Relaxed structures from a DFT study of Ag on Ge's site in GeO2 (P3121)

They can include metastable forms and reference structures, such as a clean host or a free molecule. Learned potentials proposed many of the starting structures, and made any amorphous part.

A periodic cell (AgGe53O108, charge -3), relaxed in r2SCAN:
162
Lattice="7.4813 -4.3193 -11.3487 0 8.6387 -11.3487 7.4813 4.3193 11.3487" pbc="T T T"
O 5.859 4.746 -19.507
O 8.12 2.504 -17.459
Ge 6.425 2.335 -17.022
O 5.784 3.898 -16.552
O 8.741 5.576 -15.674
O 3.826 5.687 -15.696
O 6.147 1.265 -15.643
Ge 4.785 4.318 -15.16
Ge 7.203 -0.035 -15.085
Ge 9.74 4.243 -15.114
O 6.321 7.185 -14.762
O 11.156 7.321 -14.668
O 8.643 2.974 -14.584
O 5.815 4.645 -13.762
O 10.735 4.675 -13.716
O 8.108 0.395 -13.641
Ge 6.451 6.22 -13.289
Ge 11.378 6.251 -13.277
Ge 8.79 1.936 -13.158
O 5.497 1.765 -12.75
O 8.123 6.001 -12.768
O 3.101 6.084 -12.731
O 10.583 6.944 -11.854
O 5.668 6.992 -11.931
O 7.961 2.743 -11.82
Ge 3.942 7.084 -11.5
Ge 6.273 2.533 -11.358
Ge 8.905 6.738 -11.366
Ge 11.332 2.346 -11.292
Ge 8.64 -1.883 -11.15
O 5.619 4.116 -10.958
O 8.103 -0.171 -10.916
O 8.293 8.312 -10.872
O 13.192 8.251 -10.945
O 10.687 3.925 -10.845
O 13.531 5.544 -10.09
O 3.792 6.076 -10.014
O 11.128 1.296 -9.895
O 6.08 1.53 -9.922
O 8.714 5.711 -9.942
O 8.027 -2.714 -9.77
Ge 4.656 4.616 -9.556
Ge 7.119 0.161 -9.494
Ge 12.279 8.671 -9.502
Ge 9.721 4.357 -9.443
Ag 1.832 8.427 -9.37
Ge 7.337 8.699 -9.426
O 3.594 3.302 -9
O 0.879 6.29 -9.027
O 6.004 -1.064 -8.896
O 8.635 3.083 -8.915
O 6.289 7.388 -8.928
O 11.211 7.379 -8.944
O 3.302 0.576 -8.178
O 5.745 4.784 -8.165
O 8.148 0.464 -8.075
O 10.747 4.729 -8.055
O 8.408 9.025 -8.062
O 3.519 8.719 -7.935
Ge 6.602 -2.327 -7.799
Ge 3.865 2.162 -7.666
Ge 6.384 6.3 -7.552
Ge 11.4 6.29 -7.575
Ge 8.818 1.991 -7.537
Ge 1.395 5.851 -7.399
O 5.529 1.886 -7.16
O 8.204 -2.596 -7.126
O 10.495 1.732 -7.079
O 8.064 6.024 -7.073
O 13.076 6.032 -7.107
O 3.1 5.789 -6.968
O 5.77 -1.776 -6.27
O 13.042 2.735 -6.253
O 3.035 2.682 -6.197
O 10.567 6.943 -6.156
O 10.728 -1.836 -6.134
O 7.996 2.673 -6.127
O 5.578 6.801 -6.069
Ge 4.102 -1.928 -5.778
Ge 9.039 -1.985 -5.705
Ge 1.368 2.378 -5.71
Ge 6.316 2.38 -5.66
Ge 11.407 2.403 -5.723
Ge 8.888 6.711 -5.672
Ge 3.909 6.509 -5.563
O 3.345 -0.397 -5.329
O 8.454 -0.397 -5.176
O 10.732 3.947 -5.193
O 8.246 8.265 -5.166
O 3.313 8.09 -5.082
O 5.619 3.832 -4.988
O 0.837 3.924 -5.044
O 6.185 1.154 -4.405
O 1.262 1.267 -4.339
O 11.229 1.328 -4.331
O 8.689 5.646 -4.276
O 6.227 9.982 -4.295
O 3.669 5.486 -4.135
Ge 2.329 -0.06 -3.916
Ge 7.312 -0.078 -3.873
Ge 12.241 -0.018 -3.817
Ge 9.717 4.302 -3.799
Ge 7.244 8.655 -3.756
Ge 4.601 4.085 -3.533
O 8.733 11.591 -3.382
O 13.646 2.935 -3.307
O 8.666 2.979 -3.314
O 6.176 7.34 -3.272
O 11.154 7.365 -3.299
O 3.637 2.784 -2.919
O 3.381 0.186 -2.548
O 13.183 0.348 -2.369
O 8.191 0.366 -2.399
O 10.719 4.708 -2.403
O 8.284 9.028 -2.376
O 5.761 4.649 -2.303
Ge 8.81 1.933 -1.895
Ge 13.848 1.901 -1.877
Ge 6.327 6.25 -1.885
Ge 11.303 6.292 -1.898
Ge 8.922 10.617 -1.918
O 5.582 10.359 -1.498
Ge 3.714 1.54 -1.441
O 0.539 1.745 -1.355
O 10.487 1.701 -1.415
O 8.011 6.128 -1.381
O 5.493 1.656 -1.278
O 2.976 5.997 -1.328
O 8.033 11.315 -0.557
O 8.005 2.673 -0.517
O 12.982 2.654 -0.529
O 5.489 6.944 -0.499
O 10.495 6.952 -0.484
O 2.848 2.628 -0.32
O 3.492 0.12 -0.001
Ge 6.345 2.417 0.042
Ge 11.323 2.4 -0.023
Ge 8.808 6.821 0.039
Ge 6.375 10.994 -0.041
O 10.692 3.972 0.446
O 5.712 3.973 0.559
O 8.354 8.407 0.591
O 11.179 1.327 1.366
O 8.625 5.678 1.378
O 6.32 1.413 1.492
Ge 9.724 4.4 1.862
Ge 4.691 4.278 1.98
Ge 7.392 8.918 2.026
O 6.294 7.45 2.289
O 8.757 3.044 2.42
O 3.727 2.917 2.485
O 5.717 4.812 3.305
Ge 6.423 6.39 3.673
O 8.151 8.558 3.684
Ge 3.984 1.672 3.764
Ge 8.992 1.968 3.802
O 10.682 1.709 4.207
O 5.727 1.757 4.214
O 7.994 5.894 4.325
O 8.174 2.614 5.226
Ge 6.468 2.406 5.652
O 5.847 3.966 6.189

A periodic cell (AgGe53O108, charge -1), relaxed in r2SCAN with forces of up to 0.20 eV/Å left:
162
Lattice="7.4813 -4.3193 -11.3487 0 8.6387 -11.3487 7.4813 4.3193 11.3487" pbc="T T T"
O 8.036 2.408 -17.23
Ge 6.311 2.367 -16.954
O 5.698 3.96 -16.525
O 8.643 5.621 -15.668
O 3.68 5.679 -15.598
Ge 7.122 0.006 -15.131
Ge 4.711 4.34 -15.108
Ge 9.684 4.312 -15.111
O 6.225 7.284 -14.681
O 11.161 7.286 -14.66
O 8.609 3.042 -14.553
O 8.141 0.385 -13.741
O 5.754 4.688 -13.727
O 10.735 4.68 -13.737
Ge 6.426 6.247 -13.264
Ge 11.389 6.238 -13.254
Ge 8.806 1.922 -13.211
O 8.107 6.01 -12.788
O 5.518 1.724 -12.722
O 3.127 6.198 -12.715
O 8.009 2.604 -11.785
O 10.578 6.916 -11.838
O 5.68 6.958 -11.842
Ge 8.896 6.699 -11.364
Ge 3.981 6.976 -11.351
Ge 6.324 2.414 -11.308
Ge 13.848 6.719 -11.338
O 5.696 3.99 -10.85
O 8.299 8.28 -10.866
O 13.142 8.263 -10.889
O 3.638 8.652 -10.946
O 8.22 -0.469 -10.83
O 10.732 3.88 -10.83
O 8.315 -3.424 -10.501
O 8.694 5.639 -9.967
O 3.71 5.847 -9.984
O 11.117 1.225 -9.922
O 6.155 1.313 -9.941
O 13.603 5.658 -9.948
Ge 7.192 -0.037 -9.476
Ge 9.72 4.307 -9.454
Ge 4.668 4.455 -9.488
Ag 2.279 8.647 -9.46
Ge 7.296 8.643 -9.456
Ge 12.188 8.641 -9.455
O 6.118 -1.331 -8.961
O 8.649 3.003 -8.959
O 3.632 3.11 -8.986
O 6.265 7.302 -8.989
O 11.141 7.314 -8.958
O 0.834 7.741 -8.431
O 8.192 0.367 -8.071
O 5.684 4.738 -8.067
O 10.723 4.687 -8.049
O 3.633 8.638 -7.97
O 8.301 9.006 -8.047
O 13.145 9.02 -8.021
Ge 6.368 -2.393 -7.572
Ge 8.833 1.924 -7.576
Ge 3.844 2.037 -7.596
Ge 6.36 6.279 -7.559
Ge 11.349 6.257 -7.56
Ge 1.297 6.369 -7.459
O 8.071 -2.555 -7.158
O 10.505 1.685 -7.085
O 5.509 1.764 -7.101
O 2.979 5.982 -7.052
O 8.026 6.013 -7.053
O 13.024 6.034 -7.06
O 10.609 -1.874 -6.192
O 8.025 2.625 -6.172
O 13 2.602 -6.185
O 3.003 2.669 -6.175
O 10.528 6.937 -6.15
O 5.588 -1.699 -6.14
O 5.536 6.946 -6.149
Ge 8.921 -1.973 -5.722
Ge 3.909 -1.912 -5.656
Ge 1.327 2.399 -5.704
Ge 6.352 2.391 -5.685
Ge 11.331 2.374 -5.685
Ge 3.847 6.712 -5.704
Ge 8.852 6.714 -5.66
O 3.252 -0.354 -5.175
O 8.338 -0.389 -5.201
O 0.659 3.933 -5.167
O 10.71 3.944 -5.187
O 5.73 3.952 -5.171
O 3.204 8.257 -5.165
O 8.237 8.284 -5.162
O 6.203 1.279 -4.323
O 11.135 1.301 -4.295
O 3.689 5.671 -4.276
O 8.668 5.656 -4.259
O 13.506 5.631 -4.216
O 6.225 9.997 -4.233
Ge 2.202 0.009 -3.799
Ge 7.273 -0.031 -3.835
Ge 12.194 -0.014 -3.8
Ge 4.703 4.323 -3.781
Ge 9.711 4.322 -3.781
Ge 7.273 8.674 -3.73
O 3.687 2.976 -3.288
O 8.666 2.991 -3.301
O 13.5 3.026 -3.345
O 11.135 7.344 -3.266
O 6.203 7.365 -3.24
O 8.642 11.659 -3.243
O 3.202 0.389 -2.397
O 8.237 0.359 -2.404
O 13.18 0.364 -2.385
O 5.731 4.692 -2.392
O 10.713 4.7 -2.376
O 8.339 9.031 -2.365
Ge 13.782 1.965 -1.961
Ge 3.844 1.935 -1.86
Ge 8.848 1.929 -1.901
Ge 6.351 6.254 -1.878
Ge 11.331 6.271 -1.876
Ge 8.92 10.615 -1.84
O 0.546 1.926 -1.689
O 5.532 1.7 -1.415
O 10.522 1.706 -1.41
O 3.002 5.977 -1.387
O 8.025 6.017 -1.392
O 5.588 10.342 -1.421
O 8.02 2.63 -0.508
O 13.021 2.608 -0.497
O 2.975 2.666 -0.513
O 5.509 6.882 -0.462
O 10.505 6.958 -0.476
O 8.069 11.197 -0.405
Ge 1.291 2.28 -0.111
Ge 6.353 2.366 -0.003
Ge 11.346 2.385 -0.002
Ge 3.841 6.613 0.03
Ge 8.831 6.722 0.012
O 5.676 3.907 0.503
O 10.718 3.956 0.487
O 8.19 8.279 0.505
O 6.262 1.344 1.428
O 11.139 1.329 1.398
O 8.648 5.645 1.397
Ge 4.665 4.195 1.927
Ge 9.717 4.34 1.892
Ge 7.194 8.681 1.914
O 3.705 2.806 2.426
O 8.691 3.009 2.408
O 6.153 7.336 2.381
O 5.702 4.659 3.285
O 10.732 4.77 3.266
O 8.225 9.114 3.267
Ge 6.324 6.237 3.747
Ge 3.98 1.673 3.788
Ge 8.896 1.946 3.802
O 8.011 6.046 4.22
O 5.679 1.691 4.277
O 10.578 1.73 4.277
O 8.107 2.634 5.227
Ge 6.424 2.398 5.701
O 5.752 3.957 6.164
O 8.611 5.601 6.989

A periodic cell (AgGe53O108, charge +1), relaxed in r2SCAN:
162
Lattice="7.4813 -4.3193 -11.3487 0 8.6387 -11.3487 7.4813 4.3193 11.3487" pbc="T T T"
O 5.865 4.714 -19.427
O 8.06 2.618 -17.5
Ge 6.389 2.384 -16.988
O 5.74 3.945 -16.547
O 8.649 5.635 -15.669
O 3.732 5.675 -15.685
O 6.292 1.372 -15.524
Ge 7.192 -0.067 -15.134
Ge 4.729 4.334 -15.146
Ge 9.69 4.34 -15.096
O 8.659 2.95 -14.654
O 6.189 7.298 -14.698
O 11.162 7.241 -14.628
O 5.8 4.665 -13.783
O 8.275 0.294 -13.604
O 10.617 4.675 -13.633
Ge 6.416 6.244 -13.298
Ge 8.841 2.042 -13.174
Ge 11.335 6.226 -13.188
O 3.06 5.893 -12.884
O 8.089 6.04 -12.784
O 5.509 1.702 -12.75
Ge 8.768 -1.024 -12.265
O 5.583 6.885 -11.895
O 7.949 2.698 -11.832
O 10.54 6.975 -11.802
Ge 3.854 6.749 -11.556
Ge 8.854 6.745 -11.354
Ge 6.266 2.448 -11.342
Ge 11.347 2.352 -11.273
O 3.208 8.356 -11.336
O 5.653 4.025 -10.907
O 8.221 8.31 -10.853
O 13.263 8.269 -10.86
O 8.338 -0.139 -10.846
O 10.709 3.93 -10.842
O 6.12 1.364 -9.955
O 8.667 5.684 -9.953
O 3.658 5.814 -10.036
O 11.114 1.282 -9.892
O 13.653 5.649 -9.929
Ge 7.225 0.08 -9.479
Ge 4.651 4.459 -9.512
Ge 9.709 4.359 -9.448
Ag 3.305 8.738 -9.428
Ge 7.237 8.684 -9.437
Ge 12.284 8.664 -9.444
O 6.318 -1.362 -9.067
O 1.042 7.097 -9.107
O 8.665 3.031 -8.96
O 3.639 3.104 -9.01
O 1.351 8.43 -9.046
O 11.243 7.346 -8.922
O 6.151 7.396 -8.927
O 8.215 0.421 -8.07
O 10.741 4.71 -8.061
O 5.688 4.755 -8.114
O 8.266 9.051 -8.053
Ge 6.491 -2.349 -7.6
Ge 3.886 2.029 -7.63
Ge 8.877 1.972 -7.563
Ge 6.36 6.283 -7.566
Ge 1.353 6.183 -7.541
Ge 11.389 6.261 -7.543
O 3.468 9.021 -7.505
O 8.178 -2.476 -7.12
O 10.546 1.707 -7.077
O 5.554 1.767 -7.127
O 8.039 6.018 -7.111
O 3.052 6.097 -7.127
O 13.043 5.958 -7.004
O 5.635 -1.649 -6.221
O 8.058 2.642 -6.153
O 3.047 2.698 -6.223
O 10.537 6.939 -6.154
O 13.032 2.634 -6.135
O 5.555 6.94 -6.139
O 10.631 -1.492 -6
Ge 3.963 -1.92 -5.742
Ge 1.405 2.369 -5.704
Ge 6.374 2.413 -5.701
Ge 11.356 2.371 -5.654
Ge 8.857 6.69 -5.694
Ge 3.866 6.761 -5.69
Ge 8.938 -1.857 -5.647
O 3.297 -0.364 -5.259
O 8.272 -0.31 -5.152
O 10.723 3.937 -5.166
O 5.775 3.999 -5.228
O 8.193 8.243 -5.208
O 0.802 3.933 -5.109
O 3.322 8.293 -5.042
O 1.204 1.296 -4.321
O 6.157 1.35 -4.304
O 11.17 1.295 -4.264
O 3.634 5.631 -4.34
O 8.652 5.637 -4.291
O 6.229 9.986 -4.244
Ge 2.243 -0.06 -3.877
Ge 4.713 4.33 -3.861
Ge 12.182 -0.056 -3.777
Ge 7.203 0.027 -3.794
Ge 9.685 4.306 -3.785
Ge 7.195 8.586 -3.793
O 3.705 2.946 -3.447
O 8.639 2.984 -3.282
O 13.564 3.008 -3.287
O 6.117 7.287 -3.294
O 11.168 7.319 -3.319
O 8.663 11.601 -3.339
O 3.253 0.355 -2.497
O 5.65 4.669 -2.397
O 10.702 4.686 -2.392
O 8.226 8.934 -2.406
O 13.124 0.333 -2.317
O 8.158 0.381 -2.35
Ge 3.866 1.918 -2.014
Ge 8.856 10.512 -1.951
Ge 8.805 1.943 -1.866
Ge 13.691 1.918 -1.887
Ge 6.316 6.22 -1.901
Ge 11.315 6.26 -1.914
O 5.478 1.678 -1.38
O 10.474 1.697 -1.36
O 0.444 1.865 -1.449
O 7.991 5.986 -1.416
O 5.523 10.28 -1.371
O 2.977 5.963 -1.306
O 2.961 2.852 -0.782
O 8.038 11.204 -0.553
O 7.972 2.643 -0.471
O 12.948 2.693 -0.502
O 5.512 6.896 -0.479
O 10.489 6.949 -0.516
Ge 6.301 2.39 0.009
Ge 11.291 2.406 0.035
Ge 8.814 6.71 -0.03
Ge 6.384 11.005 -0.004
O 5.647 3.938 0.516
O 10.664 3.979 0.491
O 8.182 8.275 0.467
O 6.101 1.298 1.395
O 11.206 1.338 1.431
O 8.622 5.686 1.396
Ge 9.677 4.377 1.9
Ge 7.188 8.611 1.884
Ge 4.682 4.273 1.959
O 8.668 3.032 2.418
O 6.127 7.3 2.38
O 3.727 2.889 2.49
O 5.705 4.691 3.337
O 10.74 4.772 3.251
O 8.211 8.938 3.305
Ge 8.934 1.96 3.795
Ge 6.343 6.261 3.793
Ge 4.018 2.022 4.033
O 10.631 1.716 4.195
O 5.754 1.929 4.318
O 8.028 6.036 4.253
O 8.237 2.653 5.271
Ge 6.563 2.464 5.781
O 5.882 4.008 6.288

A periodic cell (AgGe53O108, charge +3, atomic moments summing to 1.7 μB), relaxed in r2SCAN:
162
Lattice="7.4813 -4.3193 -11.3487 0 8.6387 -11.3487 7.4813 4.3193 11.3487" pbc="T T T"
O 8.214 4.775 -21.021
O 7.968 2.471 -17.471
Ge 6.267 2.404 -16.956
O 5.741 3.992 -16.486
O 8.592 5.563 -15.666
O 3.687 5.734 -15.647
O 6.286 1.343 -15.507
Ge 9.696 4.285 -15.2
Ge 7.262 -0.032 -15.127
Ge 4.688 4.396 -15.106
O 8.761 2.832 -14.712
O 6.163 7.337 -14.658
O 11.157 7.215 -14.644
O 10.669 4.604 -13.766
O 5.694 4.74 -13.703
O 8.382 0.238 -13.624
Ge 8.944 2.02 -13.178
Ge 11.328 6.161 -13.23
Ge 6.337 6.311 -13.226
O 5.563 1.732 -12.779
O 8.012 6.032 -12.763
O 3.045 6.073 -12.725
Ge 8.808 -1.094 -12.258
O 8.015 2.66 -11.858
O 10.521 6.883 -11.843
O 5.544 7.029 -11.822
Ge 6.322 2.454 -11.362
Ge 8.841 6.704 -11.358
Ge 13.791 6.64 -11.32
Ge 3.853 6.839 -11.342
O 3.007 8.387 -11.216
O 10.707 3.924 -10.88
O 5.738 4.029 -10.872
O 13.137 8.216 -10.881
O 8.264 8.295 -10.868
O 8.444 -0.268 -10.794
O 6.18 1.326 -10.008
O 8.65 5.639 -9.959
O 11.195 1.317 -9.878
O 3.694 5.806 -9.916
O 13.72 5.668 -9.83
Ge 7.251 0.04 -9.486
Ge 9.7 4.32 -9.469
Ge 4.705 4.431 -9.49
Ge 7.252 8.644 -9.468
Ge 12.162 8.628 -9.464
O 6.285 -1.375 -9.101
O 0.734 7.997 -9.138
O 8.686 2.962 -8.992
O 3.693 3.06 -9.029
O 6.205 7.317 -9.001
O 11.156 7.279 -8.96
O 3.419 9.057 -8.423
O 8.24 0.369 -8.072
O 5.709 4.718 -8.065
O 10.721 4.658 -8.069
O 8.229 9.023 -8.053
O 13.165 9.027 -8.061
Ge 3.94 1.984 -7.658
Ge 6.348 -2.361 -7.626
Ge 8.888 1.934 -7.571
Ge 11.322 6.228 -7.555
Ge 6.389 6.268 -7.597
O 8.022 -2.601 -7.125
O 10.555 1.668 -7.064
O 5.59 1.751 -7.111
O 8.043 6.014 -7.071
O 12.967 5.934 -6.963
O 3.007 5.689 -6.785
Ge 1.31 5.354 -6.657
O 3.065 2.68 -6.259
O 5.539 -1.611 -6.244
O 8.082 2.628 -6.161
O 10.528 6.95 -6.157
O 5.52 7.003 -6.237
O 10.507 -1.79 -6.121
O 13.042 2.599 -6.135
Ge 8.796 -1.962 -5.682
Ge 3.876 -1.896 -5.74
Ge 1.461 2.261 -5.735
Ge 6.402 2.422 -5.693
Ge 11.352 2.371 -5.653
Ge 8.854 6.721 -5.669
Ge 3.93 6.671 -5.614
O 3.147 -0.348 -5.291
O 0.882 4.01 -5.253
O 3.177 8.234 -5.294
O 8.239 -0.376 -5.178
O 5.762 3.995 -5.206
O 10.762 3.954 -5.173
O 8.216 8.287 -5.189
O 6.181 1.37 -4.284
O 8.673 5.66 -4.269
O 11.176 1.306 -4.249
O 1.274 1.417 -4.218
O 6.205 9.97 -4.209
O 3.82 5.75 -4.111
Ge 12.164 -0.078 -3.8
Ge 2.235 -0.043 -3.819
Ge 7.215 0.022 -3.792
Ge 9.727 4.339 -3.79
Ge 4.846 4.365 -3.752
Ge 7.255 8.629 -3.75
O 13.743 2.938 -3.38
O 8.691 2.999 -3.316
O 3.71 3.076 -3.3
O 6.218 7.287 -3.269
O 11.175 7.331 -3.323
O 8.629 11.675 -3.244
O 3.374 0.34 -2.531
O 13.206 0.291 -2.405
O 8.222 0.382 -2.387
O 10.755 4.704 -2.398
O 8.287 8.998 -2.369
O 5.841 4.649 -2.33
Ge 3.994 1.886 -2.042
Ge 8.896 1.937 -1.926
Ge 13.749 1.872 -1.939
Ge 6.439 6.246 -1.862
Ge 11.356 6.282 -1.91
Ge 8.844 10.584 -1.852
O 0.5 1.8 -1.456
O 5.575 1.647 -1.363
O 10.561 1.691 -1.424
O 8.105 6.026 -1.371
O 3.044 5.869 -1.259
O 5.494 10.186 -1.337
O 2.993 2.589 -0.658
O 13.001 2.674 -0.573
O 8.095 2.661 -0.514
O 5.578 6.917 -0.466
O 10.579 6.985 -0.488
O 7.969 11.229 -0.471
Ge 6.449 2.399 -0.012
Ge 11.339 2.405 -0.009
Ge 8.915 6.736 0.026
Ge 3.927 6.69 0.067
O 5.67 3.91 0.46
O 10.724 3.975 0.475
O 8.234 8.286 0.522
Ag 3.32 1.338 1.181
O 6.191 1.338 1.379
O 11.163 1.352 1.392
O 8.701 5.687 1.43
Ge 4.768 4.313 1.912
Ge 9.73 4.336 1.89
Ge 7.209 8.582 1.918
O 3.705 2.943 2.431
O 8.664 3.029 2.394
O 6.151 7.252 2.391
O 5.749 4.613 3.331
O 10.777 4.726 3.262
O 8.282 8.755 3.329
Ge 8.869 1.947 3.777
Ge 6.337 6.209 3.804
Ge 3.916 1.816 3.907
O 10.551 1.694 4.223
O 5.598 1.665 4.33
O 8.012 5.93 4.297
O 8.082 2.631 5.21
Ge 6.427 2.368 5.732
O 5.723 3.923 6.16

A periodic cell (AgGe53O108, charge -2, atomic moments summing to 0.9 μB), relaxed in r2SCAN with forces of up to 0.19 eV/Å left:
162
Lattice="7.4813 -4.3193 -11.3487 0 8.6387 -11.3487 7.4813 4.3193 11.3487" pbc="T T T"
O 8.09 2.496 -17.397
Ge 6.392 2.388 -17.014
O 5.758 3.963 -16.544
O 8.694 5.593 -15.652
O 3.746 5.684 -15.648
Ge 7.131 0.004 -15.126
Ge 4.76 4.341 -15.138
Ge 9.711 4.267 -15.091
O 6.27 7.227 -14.71
O 8.61 3.01 -14.552
O 11.194 7.263 -14.624
O 8.097 0.396 -13.705
O 10.745 4.65 -13.705
O 5.778 4.67 -13.735
Ge 6.425 6.238 -13.251
Ge 8.765 1.929 -13.167
Ge 11.417 6.202 -13.225
O 8.109 6.003 -12.77
O 5.5 1.76 -12.72
O 3.135 6.127 -12.742
O 5.664 6.982 -11.865
O 7.962 2.698 -11.79
O 10.595 6.89 -11.82
Ge 8.659 -1.853 -11.353
Ge 8.91 6.695 -11.357
Ge 3.932 7.079 -11.436
Ge 11.303 2.247 -11.272
Ge 6.277 2.5 -11.313
O 8.113 -0.196 -10.925
O 5.629 4.077 -10.897
O 13.195 8.234 -10.896
O 10.732 3.844 -10.795
O 8.324 8.275 -10.845
O 8.095 -2.886 -10.095
O 8.708 5.644 -9.953
O 13.599 5.603 -9.961
O 3.722 5.998 -10.003
O 11.091 1.167 -9.888
O 6.077 1.452 -9.906
Ge 7.131 0.094 -9.491
Ge 4.622 4.569 -9.521
Ge 12.264 8.654 -9.465
Ge 9.723 4.309 -9.432
Ge 7.336 8.639 -9.421
Ag 2.157 8.936 -9.328
O 3.583 3.22 -9.005
O 6.065 -1.194 -8.934
O 8.642 3.023 -8.922
O 0.923 7.244 -8.911
O 6.29 7.321 -8.941
O 11.184 7.36 -8.942
O 8.142 0.407 -8.066
O 5.673 4.753 -8.106
O 13.257 9.061 -8.068
O 10.734 4.711 -8.041
O 8.37 9.005 -8.035
O 3.615 8.638 -7.864
Ge 6.457 -2.332 -7.639
Ge 3.837 2.118 -7.637
Ge 1.335 6.233 -7.588
Ge 11.366 6.283 -7.561
Ge 8.799 1.945 -7.535
Ge 6.337 6.273 -7.527
O 8.131 -2.567 -7.14
O 5.492 1.815 -7.125
O 13.038 6.052 -7.081
O 10.469 1.675 -7.049
O 2.991 5.861 -7.042
O 8.011 5.988 -7.036
O 5.665 -1.691 -6.175
O 12.993 2.587 -6.187
O 2.99 2.673 -6.185
O 10.521 6.947 -6.157
O 10.675 -1.867 -6.118
O 7.98 2.653 -6.141
O 5.505 6.848 -6.088
Ge 8.977 -1.99 -5.696
Ge 3.986 -1.902 -5.702
Ge 11.335 2.347 -5.665
Ge 1.321 2.387 -5.711
Ge 6.301 2.377 -5.667
Ge 3.809 6.572 -5.653
Ge 8.851 6.7 -5.661
O 3.273 -0.358 -5.255
O 8.389 -0.402 -5.184
O 10.719 3.92 -5.171
O 8.203 8.253 -5.157
O 0.685 3.923 -5.149
O 5.614 3.87 -5.074
O 3.244 8.147 -5.105
O 6.191 1.211 -4.351
O 11.161 1.266 -4.281
O 8.683 5.646 -4.253
O 13.575 5.647 -4.283
O 3.607 5.531 -4.221
O 6.251 9.991 -4.204
Ge 2.224 -0.028 -3.867
Ge 7.287 -0.062 -3.845
Ge 12.226 -0.048 -3.786
Ge 9.715 4.309 -3.773
Ge 4.578 4.158 -3.651
Ge 7.258 8.634 -3.707
O 8.678 2.973 -3.295
O 13.527 3.006 -3.336
O 11.159 7.355 -3.305
O 8.669 11.597 -3.337
O 6.167 7.345 -3.216
O 3.633 2.813 -3.07
O 3.239 0.246 -2.469
O 8.218 0.351 -2.396
O 13.205 0.357 -2.375
O 5.687 4.639 -2.35
O 10.726 4.71 -2.384
O 8.349 8.994 -2.366
Ge 8.838 1.916 -1.889
Ge 13.812 1.949 -1.944
Ge 6.302 6.202 -1.875
Ge 11.32 6.297 -1.901
Ge 8.943 10.598 -1.896
Ge 3.746 1.692 -1.6
O 0.555 1.886 -1.58
O 10.513 1.687 -1.398
O 7.988 5.989 -1.401
O 5.611 10.307 -1.396
O 5.503 1.644 -1.342
O 2.949 5.952 -1.331
O 8.008 2.629 -0.508
O 13.01 2.635 -0.522
O 10.466 6.976 -0.515
O 8.082 11.255 -0.5
O 2.896 2.69 -0.406
O 5.478 6.834 -0.448
Ge 6.35 2.341 0.025
Ge 11.35 2.388 -0.007
Ge 8.798 6.722 -0.016
Ge 6.428 11.004 0.025
O 3.514 0.111 0.11
O 5.68 3.883 0.544
O 10.704 3.956 0.465
O 8.149 8.27 0.492
O 11.193 1.329 1.39
O 8.636 5.65 1.377
O 6.305 1.343 1.477
Ge 9.721 4.361 1.876
Ge 7.181 8.628 1.936
Ge 4.656 4.147 1.962
O 8.722 3.02 2.42
O 6.116 7.278 2.361
O 3.729 2.755 2.49
O 10.753 4.842 3.213
O 5.684 4.628 3.322
O 8.177 8.918 3.354
Ge 6.317 6.209 3.748
Ge 8.954 1.952 3.807
Ge 4.031 1.629 3.869
O 10.645 1.736 4.237
O 7.997 6 4.231
O 5.748 1.683 4.313
O 8.171 2.629 5.24
Ge 6.492 2.388 5.732
O 5.808 3.944 6.194
O 8.619 5.578 6.98
